B3LYP-D4/C-PCM with no outer waters predicts that aqueous [CrF5(OH)] (octahedral, singlet) has a highest harmonic frequency of 3522 cm^-1.
transition-state theory on optB88-vdW//r2SCAN+rVV10 predicts that tetrakis(dimethylamido)molybdenum adsorbed on a full inhibitor layer of acetic acid (bound by AcOH → C2H3O2* + ½ H2; 5.6 per nm²), less one molecule per cell, on bare TiN(100) (1.78 nm² cell) (remark: not checked against measurements; its electronic state is in doubt; with estimated vibrations) has an Arrhenius E_a for molecular desorption at 250 °C of 1.20 eV, a decadic logarithm of the molecular desorption rate constant in s⁻¹ at 150 °C of 4.3, a decadic logarithm of the molecular desorption rate constant in s⁻¹ at 250 °C of 7.0 and a decadic logarithm of the molecular desorption rate constant in s⁻¹ at 350 °C of 8.9.
RPBE//rev-vdW-DF2 gives the reaction Mo((CH3)3CNH)((CH3)3CN)(NH3)* → Mo((CH3)3CNH2)((CH3)3CN)(NH2)* on Mo/N-terminated β-Mo2N(001) (remark: the program warned about an electronic state; further bonds break past the saddle) an activation energy from the adsorbed reactant of 1.20 eV.
HSE06 on r2SCAN+rVV10 geometries gives polar Pca2₁ orthorhombic ZrO2 ((001) layer, +1% biaxial strain, lowest polarization-inversion path found with no constraint on the path, 32 formula units) (remark: not checked against measurements) a transition-state energy for polarization switching, relative to the initial polar state of 41.4 meV per formula unit.
CCSD(T)//ωB97X-D3(BJ) gives the gas-phase ion-pair formation e⁻ + BuPO3H2 → CH2CH2P(O)(OH)2⁻ (rearranged) + C2H5⁺ + e⁻ (parent molecule: butylphosphonic acid) (remark: not checked against measurements) a minimum energy thermochemically required for the reaction at 0 K of 8.36 eV.
r2SCAN predicts that rock-salt TaC has a cell length a of 4.462 Å. Measurements on it find a = 4.456 Å (rock salt, 300 K, powder XRD).
r2SCAN predicts that F on N's site next to a vacancy of Ga in wurtzite GaN (space group P63mc) (net spin 2 μB at charge +1 and 1 μB at charge 0) (remark: the spin is unsure; this method missed its lab check) has an ε(+/0) − E_v of 0.66 eV and an E_c − ε(+/0) of 1.71 eV.
HSE06-D3(BJ)//r2SCAN+rVV10 with a CCSD(T) cluster correction predicts that the reaction NH3(g) → NH2* + H* (dissociative adsorption) at two bonded surface atoms (bare Si and bare Si) on otherwise H-covered Si(110) (1.25 nm² cell) (remark: not checked against measurements) has a ΔE_ads before reaction (negative if bound) of -1.52 eV and a reaction energy relative to the separated reactants of -2.47 eV.
r2SCAN gives an O atom (bonded to 2 Ga; to 3 Ga without the defect; 2.45 Å from the defect) at interstitial H (charge -1; as H on metal; nearest metals Ga at 1.6 Å, Ga at 2.0 Å, Ga at 2.4 Å, In at 3.1 Å and Ga at 3.2 Å) in amorphous oxide of In and Ga in the atomic ratio 1:5 (remark: not checked against measurements; a learned potential made the glass; usually not the lowest form at this charge; without the cell's charged background, about 0.2 eV higher per unit of positive charge; with the core hole its sign may differ) an initial-state ΔBE(O 1s) vs. the O mean in the defect-free film of -0.71 eV and an initial-state O 1s core-level binding energy shift relative to the same atom in the defect-free structure of -0.21 eV.
r2SCAN gives RhBe (space group Pm-3m) (remark: not checked against measurements) a ρ₀λ product (constant mean free path approximation) of 5.48 ×10⁻¹⁶ Ω m².
r2SCAN gives Si substitution for Mo at the (114)[1-10] symmetric tilt GB in C11b-type MoSi2 (substituting on the most open Mo site, one antisite atom per 0.81 nm²) (remark: not checked against measurements) an E_seg vs. substitutional solute in bulk MoSi2 (E_seg < 0: segregation favored) of -2.78 eV.
LAK on r2SCAN geometries gives a Zn atom (bonded to 3 O; 3.12 Å from the defect) at an O vacancy (charge +2; the missing O was bonded to 1 In, 1 Ga and 1 Zn; nearest metals In at 1.8 Å, Zn at 2.1 Å, Ga at 2.5 Å, Zn at 2.8 Å and Zn at 3.1 Å) in amorphous InGaZnO4 of low density (5.24 g/cm³) (remark: such values missed their lab check; a learned potential made the glass; includes a lasting rearrangement of the glass) a ⁶⁷Zn quadrupole coupling constant (C_Q) of 42.1 MHz.
r2SCAN+rVV10 with HSE06 band edges gives the point defect As_P in InP an only stable charge state of 0.00 e.
HSE06 (partly with r2SCAN force constants) + T-matrix and Boltzmann transport gives the point defect Al_i in c-BAs (charge state +1, free-carrier scattering neglected, defect concentration 1 × 10²⁰ cm⁻³) (remark: the same calculation in r2SCAN missed its lab check on dopants that give free carriers; rough, as its electronic state depends on the k-points; the force constants are rough) an average inverse relaxation time for phonon-defect scattering at 1.5 THz (force-constant change ΔK only) of 0.39 ns⁻¹, an average inverse relaxation time for phonon-defect scattering at 2 THz (force-constant change ΔK only) of 1.4 ns⁻¹, an average inverse relaxation time for phonon-defect scattering at 3 THz (force-constant change ΔK only) of 9.6 ns⁻¹, an average inverse relaxation time for phonon-defect scattering at 4 THz (force-constant change ΔK only) of 55 ns⁻¹, an average inverse relaxation time for phonon-defect scattering at 6 THz (force-constant change ΔK only) of 99 ns⁻¹ and an average inverse relaxation time for phonon-defect scattering at 8 THz (force-constant change ΔK only) of 100 ns⁻¹.
r2SCAN+rVV10 predicts that the reaction Mo(MeCp)(CO)2(NO) → O* + C8H7MoNO2* (Mo(MeCp)(CO)2(NO) = dicarbonyl(methylcyclopentadienyl)(nitrosyl)molybdenum) at a full inhibitor layer of aniline (bound by aniline → C6H6N* + ½ H2; 2.0 per nm²) on pristine W(110) (in-plane cell area 1.48 nm²) (remark: not checked against measurements) has a reaction energy from the separated reactants to the adsorbed products of -7.05 eV.
rev-vdW-DF2 gives SiH4 adsorbed on the clean Al(111) surface (molecular adsorbate, areal density 0.91 nm⁻²) (remark: the same calculation in r2SCAN+rVV10 missed its lab check) an E_ad (negative values indicate attraction to the surface) of -0.20 eV.